Simulation summary

Crystal	Space group	System	Theory	Remark	Magnetization M [μB per atom]	expt.
TiPt2Ni	P4/mmm	on the lattice of ZrPt2Ni	DFT (PBEsol)	-	0.00	-
CoGa2S4	I-4	-	DFT (PBEsol)	-	0.43	-
TiFe$_{4}$Au	F$\bar{4}$3m	-	r2SCAN+rVV10	doubtful	1.47	-
hexagonal manganese carbide (MnC₂)	P6/mmm, No. 191	in the MnB₂ lattice	r2SCAN+rVV10	-	0.00	-
MoWF$_{10}$	P$\bar{1}$	-	BEEF-vdW	-	0.17	-
Co$_{4}$N	Pm$\bar{3}$m	(111) biaxial strain, ε = +3%	TASK	-	1.42	-
Fe$_{6}$ZnGe	P4/mmm	(001) biaxial strain, ε = -1.6%	AM05	-	1.75	-
Ca$_{2}$MnAg$_{3}$Ge$_{4}$	C222	-	HSE06 hybrid DFT	-	0.43	-
CoFe$_{4}$	C2/m	-	DFT (PBEsol)	doubtful	0.49	-
full-Heusler Co$_{2}$FeSi	-	(001) biaxial strain, ε = +1.5%	r2SCAN meta-GGA	-	1.50	unstrained Co2FeSi (full Heusler, Fm-3m): saturation moment per atom 1.48 μB
MnCr$_{7}$	I4/mmm	-	r2SCAN+rVV10	doubtful	0.11	-
TaNbCo$_{10}$	C2/m	-	rVV10	-	0.81	-
GeCu2O4	Fddd	-	r2SCAN+D3(BJ)-ATM	-	0.00	-
MnAl$_{2}$	P4/mmm	-	HSE03	-	1.00	-
ScMnRuSi$_{2}$	I$\bar{4}$m2	-	r2SCAN meta-GGA	-	0.57	-
VRh	Pm$\bar{3}$m	-	rSCAN	-	0.98	-
RuCo2Ag	P3m1	at 3 GPa	DFT (PBEsol)	-	0.72	-
Y$_{2}$Co$_{2}$Cu	Immm	in the Y$_{2}$Ir$_{2}$Cu lattice	DFT (PBEsol)	-	0.08	-
CrTiSi3C5	P3m1	-	HISS	-	0.20	-
hexagonal FeGe	P6/mmm	(10$\bar{1}$0) biaxial strain, ε = +3%	HISS	-	1.36	unstrained FeGe (cubic B20, P213): saturation moment per atom 0.5 μB
CrMn$_{2}$Si	Fm$\bar{3}$m	in the WMn$_{2}$Si lattice	mBEEF	doubtful	0.64	-
Ni$_{3}$O$_{8}$	R$\bar{3}$	-	r2SCAN meta-GGA	not the ground state	0.36	-
Hf$_{2}$ZrVN$_{4}$	Pmmm	in the Hf$_{2}$ZrTiN$_{4}$ lattice	TM	-	0.20	-
Fe$_{2}$AlB$_{2}$ MAB phase	-	-	WC	-	0.52	saturation moment per atom 0.48 μB (2 K, saturation magnetisation)
CoPt$_{3}$Ni$_{4}$	P4/mmm	-	HSE06 hybrid DFT	doubtful: it relaxed to a cell whose proportions differ from the given one's by over 8%	0.93	-
CrSiTe3	R-3	-	PBEsol+SOC	-	0.60	saturation moment per atom 0.6 μB (layered van der Waals honeycomb, single crystal, 2 K, isothermal magnetization)
stannite CuMn$_{2}$InSe$_{4}$	-	(001) biaxial strain, ε = -2.25%	DFT (PBEsol)	-	0.00	-
RbFeIrAs$_{2}$	I$\bar{4}$m2	-	r2SCAN meta-GGA	-	0.25	-
Sr$_{3}$Co$_{2}$O$_{6}$	I4/mmm	-	BEEF-vdW	-	0.47	Sr3Co2O6 (R-3c): saturation moment per atom 0.4091 μB (powder, in a saturating field, SQUID magnetometry)
hcp Ni	P6$_{3}$/mmc	[1$\bar{1}$00], [11$\bar{2}$0] shear strain component = +4.5%	MGGAC	-	0.70	unstrained Ni (Fm-3m): saturation moment per atom 0.6 μB (bulk)
TiCo$_{7}$	Fm$\bar{3}$m	-	PBEsol+SOC	doubtful	1.13	-
TiW$_{2}$Co	Imm2	-	optB88-vdW	-	0.30	-